Calculated properties

Compound  Space group  Case  experiment  Method  Volume per atom [Å^3/atom]
tetrataenite (FeNi)  -  +1% uniaxial strain parallel to [100]  unstrained FeNi (P4/mmm): volume = 11.49 Å³/atom (diffraction)  SevenNet-0 (machine-learned potential)  11.4
rhombohedral AlGa6P7  No. 160  +3% uniaxial strain parallel to [11-20]  -  PET-OMat-S+D3(BJ) (machine-learned potential)  20.5
MgZnTe2  P4/mmm  -  -  GGA-PBE  25.5
Tl2Ga2SSe3  P3m1  -  -  MACE-MPA-0+D3(BJ) (machine-learned potential)  26.4
tetragonal Cd2Pb2Se2TeS  No. 123  -  -  GGA-PBE  27.7
orthorhombic VLi2Se2  No. 42  (001) biaxial strain, ε = -1%  -  PET-OMat-S (machine-learned potential)  20.4
rhombohedral VWTiC2  No. 160  (0001) biaxial strain, ε = +3.6%  -  GGA-PBEsol  11.4
Bi2SSeTe  R3m  -0.5% biaxial strain in the (0001) plane  -  PBE+D3(BJ)  28.7